RbNaZn2P2 (P4mm) by r²SCAN (remark: without LO-TO splitting) -> top optical phonon 299 cm⁻¹
InAl2GaBAs5 (Cm) by PBEsol (remark: without LO-TO splitting) -> top optical phonon 587 cm⁻¹
AlN4Sc2Y (P3m1) by r²SCAN (remark: without LO-TO splitting) -> top optical phonon 701 cm⁻¹
Ba3CaSe4 (P4/mmm), -1.5% strain applied along the [110] axis by PBEsol (remark: without LO-TO splitting) -> top optical phonon 187 cm⁻¹
Cs2As2TeSSe4 (P1) by r²SCAN (remark: without LO-TO splitting) -> top optical phonon 349 cm⁻¹
diiron silicide (P-3m1), +1.5% shear deformation between [0001] and [11-20] by PBEsol (remark: without LO-TO splitting) -> top optical phonon 377 cm⁻¹
AgAuO4Sr2 (C2/m), biaxial ε∥ = +1%, (100) plane by HSE06 (remark: without LO-TO splitting) -> top optical phonon 565 cm⁻¹
TiRhAl2 (P-6m2), on the lattice of TiAgAl2 by BEEF-vdW (remark: without LO-TO splitting) -> top optical phonon 265 cm⁻¹
Ge3Ga3Sb3SeS2 (P31m), +2% uniaxial strain along [11-20] by rVV10 (remark: without LO-TO splitting) -> top optical phonon 264 cm⁻¹
Ge3Pb (R-3m) by LDA (remark: without LO-TO splitting) -> top optical phonon 267 cm⁻¹
AlCu2Ni (F-43m) by r²SCAN (remark: without LO-TO splitting) -> top optical phonon 318 cm⁻¹
Ni2TeY2 (P-6m2), biaxial ε∥ = +2%, (0001) plane by HSE06 (remark: without LO-TO splitting) -> top optical phonon 205 cm⁻¹
Cs4P2Zn (R-3m) by PBEsol (remark: without LO-TO splitting) -> top optical phonon 409 cm⁻¹
B4Ga3P7 (R3m) by PET-OMat-S (machine-learned potential) (remark: without LO-TO splitting) -> top optical phonon 746 cm⁻¹
wurtz-stannite Ag2CdS4Si, +1.6% biaxial strain in (010), no Poisson relaxation by PET-OMAD-S+D3(BJ) (machine-learned potential) (remark: without LO-TO splitting) -> top optical phonon 513 cm⁻¹
AlAs2Ga2Sb (Cm) by PET-OMat-S (machine-learned potential) (remark: without LO-TO splitting) -> top optical phonon 338 cm⁻¹
Cu2GePd3 (Cmmm), -3% strain applied along the [010] axis by HSE06 (remark: without LO-TO splitting) -> top optical phonon 216 cm⁻¹
aluminum nitride (F-43m), at a pressure of 3 GPa by r²SCAN (remark: without LO-TO splitting) -> top optical phonon 681 cm⁻¹ [measured: AlN (F-43m): highest zone-centre phonon = 646 cm⁻¹ (film, infrared spectroscopic ellipsometry)]
BrCs2F4OTa (I4mm) by PBEsol (remark: without LO-TO splitting) -> top optical phonon 894 cm⁻¹
Br2ClK3 (P-3m1), at a pressure of 0.5 GPa by r²SCAN (remark: without LO-TO splitting) -> top optical phonon 174 cm⁻¹
tau-MnAl (P4/mmm), +0.5% uniaxial strain along [100] by r²SCAN (remark: without LO-TO splitting) -> top optical phonon 326 cm⁻¹
TiCuZnIn (F-43m) by MACE-MPA-0 (machine-learned potential) (remark: without LO-TO splitting) -> top optical phonon 178 cm⁻¹
Zr2Au3 (P4/nmm) by r²SCAN (remark: without LO-TO splitting) -> top optical phonon 218 cm⁻¹
Ba2O6SbTl (I4/m) by LDA (remark: without LO-TO splitting) -> top optical phonon 674 cm⁻¹
Li2InGaSe4 (I-4), at 6 GPa by PBEsol (remark: without LO-TO splitting) -> top optical phonon 477 cm⁻¹
Sn3Si11 (R3m) by PET-OMAD-S (machine-learned potential) (remark: without LO-TO splitting) -> top optical phonon 469 cm⁻¹
KAgSbCl6 (C2), on the lattice of KAgBiCl6 by r²SCAN (remark: without LO-TO splitting) -> top optical phonon 262 cm⁻¹
TlZnF3 (Pm-3m) by LDA (remark: without LO-TO splitting) -> top optical phonon 414 cm⁻¹
Ba2Br2HgO2 (C2/m), +2.4% [001] uniaxial strain, lateral dimensions fixed by PBEsol (remark: without LO-TO splitting) -> top optical phonon 578 cm⁻¹
Cl4GeSi (Pmn21), biaxial ε∥ = +3%, (100) plane by HSE06+D3 (remark: without LO-TO splitting) -> top optical phonon 611 cm⁻¹
HfInPd2 (P4/mmm) by MACE-MPA-0 (machine-learned potential) (remark: without LO-TO splitting) -> top optical phonon 146 cm⁻¹
Ti2AgAl3 (Cmmm) by PBEsol (remark: without LO-TO splitting) -> top optical phonon 339 cm⁻¹